{"compound": "ordered Rb₁.₅K₁.₅AgO", "space_group": "No. 115", "method": "PBE0", "calculated smallest direct gap [eV]": 1.782}
{"compound": "Al1 B1 N2", "space_group": "No. 156", "system": "at 16 GPa", "method": "AM05", "calculated smallest direct gap [eV]": 5.393}
{"compound": "W3MoO12", "space_group": "P4mm", "method": "PBEsol", "calculated smallest direct gap [eV]": 0.343}
{"compound": "ordered Sn₀.₅Ge₀.₅Bi₂Se₄", "system": "sheet", "method": "r²SCAN+rVV10", "remark": "doubtful: the gap is so narrow that the bands may be crossed or inverted", "calculated smallest direct gap [eV]": 0.343}
{"compound": "ordered Ba₀.₅Sr₀.₅Hf₀.₅Zr₀.₅O₃", "space_group": "No. 216", "method": "r2SCAN", "calculated smallest direct gap [eV]": 3.991}
{"compound": "Ge1 In2 O7 Si1", "space_group": "No. 8", "system": "-0.75% (100) biaxial strain", "method": "r2SCAN", "calculated smallest direct gap [eV]": 3.239}
{"compound": "Ge1 Mg1 O3", "space_group": "No. 12", "system": "-1% (001) biaxial strain", "method": "PBEsol", "calculated smallest direct gap [eV]": 2.946, "experimental value": "unstrained Ge1 Mg1 O3 (Pbca): optical gap = 5.68 eV (polycrystal, 295 K, diffuse reflectance)"}
{"compound": "ordered Ge₀.₂₅Si₀.₇₅O₂", "space_group": "No. 65", "method": "PBE0@PBE", "calculated smallest direct gap [eV]": 6.699}
{"compound": "ordered W₀.₂₅Mo₀.₇₅S₁.₅Se₀.₅", "space_group": "No. 6", "method": "GFN1-xTB (tight binding)", "remark": "doubtful: it relaxed to a cell whose proportions differ from the given one's by over 8%", "calculated smallest direct gap [eV]": 1.308}
{"compound": "ordered Mg₁.₅Zn₁.₅Al₂N₄", "space_group": "No. 5", "system": "uniaxial strain ∥ [010]: +1.5%", "method": "HSE06@PBE", "calculated smallest direct gap [eV]": 3.362}
{"compound": "ordered In₀.₅Al₀.₅N", "space_group": "No. 156", "method": "GW (G0W0 from PBEsol)", "calculated smallest direct gap [eV]": 1.775, "experimental value": "In0.5Al0.5N (alloy, wurtzite, P63mc): optical gap = 2.56 eV (film, sputtered on sapphire, degenerate n-type 10^20-10^21 cm-3, Burstein-Moss shifted)"}
{"compound": "Mg2CaHgO4", "space_group": "R3m", "method": "vdW-DF", "calculated smallest direct gap [eV]": 1.626}